Calculated properties

tetragonal BaCa3Ag4Se2Te2F4 (I4mm) by r²SCAN => mean atomic volume 20.7 Å³ per atom
tetragonal intermetallic ZrTiCu (P4/nmm) by GGA-PBEsol => mean atomic volume 16.7 Å³ per atom
monoclinic intermetallic Ag5Al6 (C2/m) by r²SCAN => mean atomic volume 16.4 Å³ per atom
orthorhombic intermetallic CeAl (Cmcm) by CHGNet 0.3.0 (machine-learned potential) => mean atomic volume 23.0 Å³ per atom
monoclinic InGa4As4Sb (Cm) by r²SCAN => mean atomic volume 25.0 Å³ per atom
GaBiO4 (Cmmm) by MACE-MPA-0 (machine-learned potential) => mean atomic volume 12.4 Å³ per atom
cubic Nb4Co4SiGe3 (P-43m) by OFR2 => mean atomic volume 14.9 Å³ per atom
trigonal La3As2S (P-3m1) by r²SCAN => mean atomic volume 28.4 Å³ per atom
hexagonal intermetallic Ni3Pt (P6_3/mmc) by r²SCAN => mean atomic volume 11.9 Å³ per atom
monoclinic tantalum tin selenide (TaSn2Se6) (C2/m) by rVV10 => mean atomic volume 26.8 Å³ per atom
LiCuZnHfS4 (P222) by BLYP => mean atomic volume 22.0 Å³ per atom
tetragonal cesium vanadium nitride (CsVN2) (I4_1/amd) by WC => mean atomic volume 17.9 Å³ per atom
orthorhombic zinc copper nickel selenide (Zn2Cu3NiSe8) (Imm2) by PET-OMat-S (machine-learned potential) => mean atomic volume 20.0 Å³ per atom
monoclinic Ba2N2At (C2/c) by GGA-PBEsol => mean atomic volume 26.8 Å³ per atom
rhombohedral sodium fluoride (NaF3) (R-3m) by r²SCAN => mean atomic volume 14.9 Å³ per atom
triclinic LuSc5Se4S4 (P-1) by MACE-MPA-0 (machine-learned potential) => mean atomic volume 21.8 Å³ per atom
fluorite-type RaF2 by GGA-PBEsol => mean atomic volume 21.1 Å³ per atom; vs experiment: volume = 21.65 Å³/atom (diffraction)
BaMgAgGa (R3m) by GGA-PBEsol => mean atomic volume 27.4 Å³ per atom
orthorhombic intermetallic MnPdCo5Ni (Amm2) by PET-OMat-S (machine-learned potential) => mean atomic volume 11.7 Å³ per atom
monoclinic barium carbide (BaC2) (C2/c) by r2SCAN+rVV10+SOC => mean atomic volume 23.0 Å³ per atom
hexagonal intermetallic Sc3CoGa3Sn2 (P-62m) by GGA-PBEsol => mean atomic volume 18.5 Å³ per atom
monoclinic platinum tantalum telluride (PtTa2Te6) (C2/m) by r2SCAN+rVV10 => mean atomic volume 27.5 Å³ per atom
tetragonal magnesium cadmium zinc selenide (Mg2CdZnSe4) (I-42m) by r²SCAN => mean atomic volume 25.9 Å³ per atom
monoclinic niobium chromium telluride (NbCrTe5) (P2_1/m) by GGA-PBEsol => mean atomic volume 26.1 Å³ per atom
Sr2Pd3ZnAlGa3 (Cm) by PET-OMat-S (machine-learned potential) => mean atomic volume 20.7 Å³ per atom
orthorhombic intermetallic ScHfZr5Ti (Amm2) by MACE-MPA-0 (machine-learned potential) => mean atomic volume 22.4 Å³ per atom
Cs10AgAuO4Te2 (I4/mmm) by GGA-PBEsol => mean atomic volume 37.7 Å³ per atom
orthorhombic Sr2Ag4Te3S (Amm2) by r²SCAN => mean atomic volume 26.7 Å³ per atom
triclinic rubidium chloride (RbCl3) (P-1) by HSE => mean atomic volume 43.2 Å³ per atom
monoclinic Sn5Se5S (C2/m) by PET-MAD-S 1.6 (machine-learned potential) => mean atomic volume 27.1 Å³ per atom
A15 Nb3Rh by BEEF-vdW => mean atomic volume 17.3 Å³ per atom; vs experiment: volume = 16.73 Å³/atom (diffraction)
Mg3Ga (P-6m2) by MACE-MPA-0 (machine-learned potential) => mean atomic volume 21.3 Å³ per atom